Calculated properties

Crystal & Space group & Case & experiment & Method & Remark & Result \\
\hline
Co4AgCu3 & I4/mmm & +2.4% uniaxial strain along [001] & - & SevenNet-l3i5 (machine-learned potential) & - & volume 12.4 Å³ per atom \\
monoclinic WFe$_{2}$B$_{3}$ & C2/m & - & - & SevenNet-l3i5 (machine-learned potential) & - & lowest optical phonon at the zone centre (negative if imaginary) 126.6 cm⁻¹ \\
hexagonal LiCdC$_{12}$ & P6/mmm & - & - & r²SCAN & doubtful: it includes the strain energy of another functional's geometry & formation energy -0.05 eV per atom \\
hexagonal Na3Sb & P63/mmc & +1% uniaxial strain along [1-100] & Na3Sb (hexagonal, P63/mmc): band gap 1.1 eV (n-type photocathode) & vdW-DF-cx & - & theoretical smallest direct gap 0.411 eV \\
D022 VAl$_{3}$ & - & - & formation enthalpy -111 kJ/mol, or -0.288 eV per atom (at 298 K, by calorimetry) & LDA+SOC & doubtful: it includes the strain energy of another functional's geometry & formation energy -0.28 eV per atom \\
monoclinic Ga$_{2}$Si$_{2}$O$_{7}$ & C2/c & - & - & GGA-PBEsol & doubtful & hole mass (harmonic mean over directions) 3.781 m_e \\
monoclinic ordered Ga$_{1.5}$Al$_{0.5}$O$_{3}$ & Cm & ε$_{biax}$ = -1.6% in the (001) plane & Ga1.5Al0.5O3 (alloy, monoclinic beta, C2/m): band gap 5.15 eV (film, XPS energy loss onset) & HSE06@PBE & - & theoretical band gap 4.68 eV \\
trigonal VSiC$_{2}$ & P3m1 & keeping the NbSiC$_{2}$ lattice & - & r²SCAN & - & density of states within about 0.2 eV of the Fermi level 0.296 states/eV per atom; mean Fermi velocity 1.822 10⁵ m/s; spin polarisation near the Fermi level 99.91 %; largest spin moment on one atom 0.903 μB \\
rhombohedral Ca$_{2}$SrP$_{2}$O$_{8}$ & R$\bar{3}$m & +3.6% [0001] uniaxial strain & - & r²SCAN & - & energy relative to the unstrained cell 7.879 meV/atom; uniaxial stress, positive in tension 6.023 GPa \\
simple cubic Sn & - & - & Sn (beta (white tin), I41/amd): Poisson's ratio 0.33 & GGA-PBE & - & elastic constant C44 3.96 GPa; Poisson's ratio (Hill average) 0.372 \\
tetragonal Ba$_{2}$ZrSnO$_{6}$ & P4/mmm & - & - & rigid-ion Morse (force field) & without LO-TO splitting & highest zone-center phonon 847 cm⁻¹ \\
scotlandite (PbSO$_{3}$) & - & -1% [001] uniaxial strain & - & GGA-PBEsol & - & longest distance from S to its first shell of neighbours 1.543 Å; mean transverse strain 0.238 % \\
orthorhombic BeZnO$_{2}$ & Pmn2$_{1}$ & - & - & SevenNet-l3i5 (machine-learned potential) & - & volume 9.3 Å³ per atom \\
cubic TlPbI$_{3}$ & Pm$\bar{3}$m & - & TlPbI3 (Cmcm): band gap 2.25 eV (single crystal) & GW (G₀W₀@PBE) & - & theoretical band gap 2.08 eV \\
trigonal ordered Sn$_{0.625}$Si$_{0.375}$ & P3m1 & - & - & r²SCAN & - & density of states within about 0.4 eV of the Fermi level 0.114 states/eV per atom \\
rock-salt AlAs & - & - & AlAs (F-43m): volume 22.67 Å³/atom (diffraction) & GGA-PBEsol & - & volume 18.0 Å³ per atom \\
monoclinic ordered WS$_{1.5}$Se$_{0.5}$ & P2$_{1}$/m & - & - & HSE06@PBE & - & theoretical band gap 1.41 eV \\
trigonal TaWC$_{2}$ & P3m1 & - & - & r²SCAN & - & density of states at the Fermi level 0.559 states/eV per atom; mean Fermi velocity 3.850 10⁵ m/s \\
Ru4GeSi3 & R3 & -1.5% biaxial strain in the (0001) plane & - & r²SCAN & - & strain normal to the (0001) plane 0.972 % \\
orthorhombic SiO$_{2}$ & Ima2 & +1.5% [100] uniaxial strain & unstrained SiO2 (P3221): volume 12.58 Å³/atom (298 K, diffraction) & non-SCC DFTB (tight binding) & - & volume 16.7 Å³ per atom \\
monoclinic In$_{3}$GaAlN$_{5}$ & Cm & - & - & GGA-PBE & - & density 6.089 g/cm³; mean distance to the nearest neighbour 2.005 Å; lattice constant a 11.34 Å; lattice constant b 3.390 Å; lattice constant c 8.345 Å; β of the conventional cell 119.6 ° \\
half-Heusler LuNiSb & F$\bar{4}$3m & under biaxial strain of +3.6% in the (111) plane, other dimensions fixed & - & GGA-PBEsol & - & energy relative to the unstrained cell 36.27 meV/atom; mean in-plane stress, positive in tension 7.598 GPa \\
monoclinic TiWN & Cm & - & - & LDA & - & density of states within about 0.2 eV of the Fermi level 0.378 states/eV per atom \\
ScInN2 & C2/m & +4.5% biaxial strain in the (001) plane & - & mBJ & - & electron effective mass 0.23 electron masses \\